RhCu2Al6 (C2/m), +1% uniaxial strain along [100] | DFT-PBE | energy relative to the unstrained cell 0.644 meV/atom | uniaxial stress, positive in tension 1.390 GPa
CdZnSn2O6 (R3), (10-10) in-plane biaxial strain of -0.75% | MACE-MPA-0+D3(BJ) (machine-learned potential) | energy relative to the unstrained cell 0.910 meV/atom | mean in-plane stress, positive in tension -1.588 GPa
Sr2ZrSnO6 (I4/m) | DFT-PBE (remark: doubtful) | hole mass (harmonic mean over directions) 2.362 m_e
TaMoSe2Te2 (P-6m2), [1-100] axis strained uniaxially by +1.2% | rev-vdW-DF2 | volume 24 Å³ per atom
ordered Sn0.125Ge0.625Si0.25 (R3m), (0001) in-plane biaxial strain of -1.5% | DFT-PBE | volume 24 Å³ per atom
IrNi3Si4 (Cc) | PET-OMat-S (machine-learned potential) | bulk modulus 176 GPa
KBiTi2O6 (C2/m) | PBEsol+U | electron effective mass 1.18 electron masses
ordered In0.5Ga0.5As (P3m1) | DFT (LDA) | lowest optical phonon at the zone centre (negative if imaginary) 44.60 cm⁻¹
In2NP (P-4m2) | HSE06+D3(BJ) | calculated band gap 0.0 eV
CsBaI3 (Pm-3m) | DFT-PBE (remark: doubtful) | hole mass (harmonic mean over directions) 1.681 m_e
TiTaAlC (P-3m1), (0001) in-plane biaxial strain of -3% | rev-vdW-DF2 | density of states within about 0.2 eV of the Fermi level 0.282 states/eV per atom
Ca6SnPbO2 (Fm-3m) | SevenNet-0 (machine-learned potential) | shear modulus (Hill average) 28.03 GPa | Young's modulus (Hill average) 70.65 GPa | elastic constant C11 77.71 GPa | elastic constant C12 34.90 GPa | elastic constant C44 33.56 GPa | Poisson's ratio (Hill average) 0.261
Li2MgMn3O8 (R-3m) | RPBE | largest spin moment on one atom 2.772 μB; vs experimental value: Li2MgMn3O8 (cation-ordered cubic spinel, P4332): ordered moment = 3 μB (powder, for Mn, 1.8 K, SQUID magnetisation isotherm up to 7 T)
Cu3In2ScO6 (P-3m1), in the unit cell of Cu3In2AlO6 | HSEsol | calculated smallest direct gap 2.984 eV
FeNiO2 (P3m1) | DFT-PBE | volume 10 Å³ per atom
Pb2TaSnO6 (P4/mmm) | SevenNet-l3i5 (machine-learned potential) (remark: without LO-TO splitting) | highest zone-center phonon 562 cm⁻¹
TaNb2VO10 (Pm) | DFT-PBEsol | hole mass (harmonic mean over directions) 2.267 m_e
TiMoN2O2 (C2/m), (010) in-plane biaxial strain of -1% | DFT-PBE (remark: doubtful) | hole mass (harmonic mean over directions) 1.826 m_e
CaFe2P2 (I4/mmm) | DFT-r2SCAN | volume 14 Å³ per atom; vs experimental value: volume = 14.84 Å³/atom (diffraction)
Ga6PAs5 (P3m1) | DFT-r2SCAN | hole mass (harmonic mean over directions) 0.140 m_e
FePd3B2 (Fmm2), in the unit cell of FeNi3B2 | DFT (LDA) | magnetic moment 0.2 μB per atom
ZrVMo2 (P2/m) | DFT-PBE | density of states within about 0.2 eV of the Fermi level 1.120 states/eV per atom | mean Fermi velocity 3.943 10⁵ m/s
PdAu (R-3m), (0001)-plane biaxial strain: +1%, cell clamped out of plane | DFT-PBEsol | mean distance to the nearest neighbour 2.826 Å | shortest distance from Au to its first shell of neighbours 2.826 Å | longest distance from Au to its first shell of neighbours 2.861 Å
LiAlSe2 (R-3m) | PBE+D3(BJ) | volume 18 Å³ per atom